Calculated properties

r2SCAN-L gives a copper dopant on a cadmium site in wurtzite CdS (space group P6₃mc, #186) (1 in 18) a calculated widest gap near the Fermi level of 1.139 eV and a calculated gap between filled and empty levels of 0.000 eV. In experiments on undoped CdS (P63mc), the band gap is 2.42 eV.
GGA-PBEsol predicts that Co substituting for Hf (6-fold site) in Hf3Ge2 (space group P4/mbm) (8.33% Co) has a density of states within about 0.4 eV of the Fermi level of 0.633 states/eV per atom.